{"compound": "Zn6S5Te", "space_group": "Cm", "system": "under uniaxial strain of +2% in the [010] direction", "method": "r2SCAN+D4", "cell volume per atom [Å3/atom]": 20.9}
{"compound": "Hf3S3SeTe2", "space_group": "P31m", "method": "rev-vdW-DF2", "cell volume per atom [Å3/atom]": 25.3}
{"compound": "As2O3", "space_group": "P31c", "system": "at 7.5 GPa", "method": "DFT-PBEsol", "cell volume per atom [Å3/atom]": 11.7, "measured": "As2O3 (P21/c) at ambient pressure: volume = 16.25 Å³/atom (100 K, diffraction)"}
{"compound": "TiNbMo3", "space_group": "R3m", "method": "DFT-PBEsol", "cell volume per atom [Å3/atom]": 15.7}
{"compound": "BiTi2", "space_group": "I4/mmm", "method": "rMS-RPBEl", "cell volume per atom [Å3/atom]": 20.3}
{"compound": "Be3Hg2ZnS6", "space_group": "P3m1", "system": "-1.2% biaxial strain in the (0001) plane", "method": "sX-LDA", "cell volume per atom [Å3/atom]": 18.0}
{"compound": "ordered InGa0.5Al0.5O3", "space_group": "P-6m2", "system": "at 20 GPa", "method": "DFT-r2SCAN", "cell volume per atom [Å3/atom]": 10.4}
{"compound": "zincblende MgSe", "method": "TM", "cell volume per atom [Å3/atom]": 25.9}
{"compound": "rhombohedral NbKO3", "space_group": "R3m", "system": "under uniaxial strain of +0.5% in the [1-100] direction", "method": "DFT-r2SCAN", "remark": "doubtful: the cells may differ in a second way, such as a distortion that only some of them made, so their differences needn't come from the stated change", "cell volume per atom [Å3/atom]": 13.0, "measured": "unstrained NbKO3 (P4mm): volume = 12.98 Å³/atom (diffraction)"}
{"compound": "BSi2Bi", "space_group": "I-42d", "method": "SevenNet-0 (machine-learned potential)", "cell volume per atom [Å3/atom]": 20.3}
{"compound": "GaTa4C2P", "space_group": "P-6m2", "method": "DFT-r2SCAN", "cell volume per atom [Å3/atom]": 13.9}
{"compound": "AlZn3La2", "space_group": "Cm", "method": "DFT-PBEsol", "cell volume per atom [Å3/atom]": 21.5}
{"compound": "AgNaF2", "space_group": "P2_1/m", "method": "DFT-r2SCAN", "cell volume per atom [Å3/atom]": 13.3}
{"compound": "HfSnSi2O8", "space_group": "C2/m", "method": "PET-OMAD-S (machine-learned potential)", "cell volume per atom [Å3/atom]": 10.0}
{"compound": "Cu5Mg", "space_group": "P6/mmm", "method": "HISS+SOC", "cell volume per atom [Å3/atom]": 14.2}
{"compound": "GaSiO3", "space_group": "P-31m", "method": "PBEsol+D3(BJ)", "cell volume per atom [Å3/atom]": 11.4}